crystal & symmetry & case & theory & remark & result & experiment \\
\hline
HgTe & P3$_{2}$21 & - & DFT-r2SCAN & - & calculated lowest direct band-gap energy E$_{dir}$ 1.059 eV & HgTe (F-43m): band gap 0.0 eV (300 K) \\
NiPt & Amm2 & +0.5% uniaxial strain along [001] & DFT-r2SCAN & - & net magnetic moment μ 0.64 Bohr magnetons per atom & unstrained Ni0.5Pt0.5 (alloy, Fm-3m): saturation moment per atom 0.22 μB (average moment per atom) \\
NaInHfF$_{6}$ & P312 & +1% biaxial strain in the (10-10) plane & DFT-PBEsol & - & harmonic average of the effective mass of holes over crystal directions 1.599 m0; energy difference ΔE with respect to the unstrained lattice -0.011 meV atom⁻¹; average in-plane normal stress (+ tensile, − compressive) 0.263 GPa & - \\
C$_{6}$Al$_{2}$Cl$_{10}$N$_{2}$S$_{4}$ & P$\bar{1}$ & - & HSE06+D3(BJ) & doubtful: it includes the strain energy of another functional's geometry & formation energy per atom -0.59 eV/atom & - \\
Ba$_{6}$SnO$_{8}$ & Fm$\bar{3}$m & on the lattice of Sr6SnO8 & DFT-r2SCAN & - & Hill-averaged shear modulus G$_{H}$ 45.83 GPa; polycrystalline Young's modulus (Hill) 125.8 GPa; elastic stiffness c11 281.1 GPa; elastic stiffness c12 105.7 GPa; elastic stiffness c44 28.76 GPa & - \\
Nb$_{3}$Se$_{2}$ & I4/mmm & +3% biaxial strain in the (001) plane & rev-vdW-DF2 & - & cell volume per atom 20.3 Å^3/atom & - \\
Mn$_{5}$Pb$_{2}$Al & I4/mmm & - & DFT-PBEsol & - & cell volume per atom 15.4 Å^3/atom & - \\
ordered BeS$_{0.2}$Te$_{0.8}$ & Imm2 & - & DFT-PBEsol & - & conduction-band effective mass 0.37 m0 & - \\
Ni$_{3}$Sb & P6$_{3}$/mmc & at 10 GPa & DFT-PBEsol & - & cell volume per atom 11.9 Å^3/atom & Ni3Sb (Pmmn) at ambient pressure: volume 13.02 Å³/atom (diffraction) \\
Ba$_{2}$OsN$_{2}$ & I4/mmm & - & ωB97X & - & calculated band gap 5.14 eV & - \\
Ca$_{3}$Nb$_{2}$TiO$_{9}$ & P$\bar{3}$m1 & - & GAM & - & formation energy per atom -2.43 eV/atom & - \\
Cs$_{4}$Mg$_{2}$Cd$_{2}$Sb$_{3}$As & Fmm2 & at 1.5 GPa & PBE0-1/3 & - & calculated band gap 1.96 eV & - \\
Ti2PbN & R-3m, #166 & - & PET-MAD-S 1.6 (machine-learned potential) & - & bulk modulus B 111 GPa & - \\
Y4SiPTe2 & Imma, #74 & - & DFT (LDA) & - & formation energy per atom -1.39 eV/atom & - \\
Mg4ScAlO7 & P63/mmc & - & DFT-r2SCAN & - & conduction-band effective mass 0.46 m0 & - \\
ZrTi$_{2}$VC$_{4}$ & C2/m & - & GFN1-xTB (tight binding) & - & softest optical mode frequency at q = 0 (negative if unstable) 175.6 cm-1 & - \\
TaPd$_{2}$Au & I4/mmm & - & PBEsol+DMFT & - & largest screened d-shell local moment in the paramagnetic phase 0.016 μ_B; maximum instantaneous local moment of a d shell 0.771 μ_B; quasiparticle mass enhancement 1/Z 1.010 & - \\
Hf$_{4}$Pt$_{7}$Ge$_{6}$ & Im$\bar{3}$m & at 2.5 GPa & DFT-PBEsol & - & cell volume per atom 16.3 Å^3/atom & - \\
ordered GeSe$_{0.5}$Te$_{0.5}$ & Pmn2$_{1}$ & - & MACE-MPA-0 (machine-learned potential) & doubtful: it includes the strain energy of another functional's geometry & formation energy per atom -0.13 eV/atom & - \\
Li$_{2}$CrBr$_{4}$ & C2/m & - & DFT-HSE06 & - & formation energy per atom -1.50 eV/atom & - \\
Fe4CoPdAu2 & I4/mmm & - & TASK & - & net magnetic moment μ 1.83 Bohr magnetons per atom & - \\
Pd$_{5}$AuBi$_{4}$ & Immm & at 6 GPa & BEEF-vdW & - & density of states within about 0.2 eV of the Fermi energy 0.451 states/eV per atom & - \\
C$_{10}$Br$_{8}$ & P2$_{1}$/c & - & r2SCAN+D3(BJ) & - & harmonic average of the effective mass of holes over crystal directions 1.782 m0 & - \\
GaAl$_{2}$PAs$_{2}$ & Imm2 & -3% biaxial strain in the (100) plane, other dimensions held & DFT-PBEsol & - & softest optical mode frequency at q = 0 (negative if unstable) 82.36 cm-1; mean clamped-ion dielectric constant 9.809; orientationally averaged refractive index in the long-wavelength limit 3.132 & - \\